{"compound": "WSe3 (tungsten triselenide)", "space_group": "#130", "system": "under biaxial strain of -3% in the (001) plane", "method": "PBE+D3(BJ)", "theoretical direct band gap [eV]": 0.283}
{"compound": "ordered Sn0.25Si0.75O2", "space_group": "#65", "system": "+1.12% [010]/[001] shear strain", "method": "r2SCAN meta-GGA", "theoretical direct band gap [eV]": 4.307}
{"compound": "CdO (cadmium oxide)", "space_group": "#136", "method": "r2SCAN meta-GGA", "remark": "doubtful: the gap is so narrow that the bands may be crossed or inverted", "theoretical direct band gap [eV]": 0.137, "measured": "CdO (rocksalt, Fm-3m): smallest direct gap = 2.35 eV (direct optical gap)"}
{"compound": "Pb2ZrTiO6 (PZT 50/50)", "space_group": "#25", "system": "under biaxial strain of -1.6% in the (001) plane", "method": "WC", "theoretical direct band gap [eV]": 2.269}
{"compound": "SiO2 (silica)", "space_group": "#1", "method": "B3LYP", "theoretical direct band gap [eV]": 7.705, "measured": "SiO2 (P42/mnm): optical gap = 8.75 eV (single crystal, 290 K, optical absorption threshold)"}
{"compound": "orthorhombic barium titanate", "method": "GW (G0W0 from PBEsol)", "theoretical direct band gap [eV]": 3.855, "measured": "BaTiO3 (tetragonal, P4mm): smallest direct gap = 3.13 eV (single crystal, 298 K, from k^2 extrapolation, optical absorption edge)"}
{"compound": "Na2Si2O5 (sodium disilicate)", "space_group": "#123", "system": "under biaxial strain of -0.5% in the (100) plane", "method": "DFT-LDA", "theoretical direct band gap [eV]": 2.393}
{"compound": "TiSi3O8", "space_group": "#156", "system": "biaxially strained by +4.5% in the (10-10) plane, cell otherwise fixed", "method": "DFT (PBEsol)", "theoretical direct band gap [eV]": 3.839}
{"compound": "Mg6ZnO7", "space_group": "#166", "system": "under biaxial strain of +1% in the (11-20) plane", "method": "revPBE+D3(BJ)", "theoretical direct band gap [eV]": 3.172}
{"compound": "zinc blende cadmium telluride", "space_group": "#216", "method": "GW (G0W0 from PBEsol)", "theoretical direct band gap [eV]": 1.293, "measured": "band gap = 1.44 eV (cubic, direct)"}
{"compound": "Y2ZnO4", "space_group": "#139", "system": "at 4 gigapascals", "method": "PW91", "theoretical direct band gap [eV]": 1.505}
{"compound": "YAlO3 (yttrium orthoaluminate)", "space_group": "#74", "system": "under biaxial strain of +1% in the (001) plane", "method": "GLLB-SC", "theoretical direct band gap [eV]": 7.932}
{"compound": "W2TeO9", "space_group": "Cmmm", "method": "HSE06@PBE", "theoretical direct band gap [eV]": 3.096}
{"compound": "CdZn4S5", "space_group": "I-4m2", "system": "+3% biaxial strain in the (110) plane, other dimensions held", "method": "DFT (PBE)", "theoretical direct band gap [eV]": 1.414, "measured": "CdZn4S5 (alloy, F-43m): band gap = 3.25 eV (film, 190 nm, optical absorption)"}
{"compound": "Li8HfO6", "space_group": "#148", "system": "under biaxial strain of +1.5% in the (0001) plane", "method": "HSEsol", "theoretical direct band gap [eV]": 7.176}
{"compound": "CdGa2S4 (cadmium thiogallate)", "space_group": "#82", "method": "DFT (PBE)", "theoretical direct band gap [eV]": 2.361, "measured": "smallest direct gap = 3.25 eV (thiogallate, 300 K, forbidden transition, optical)"}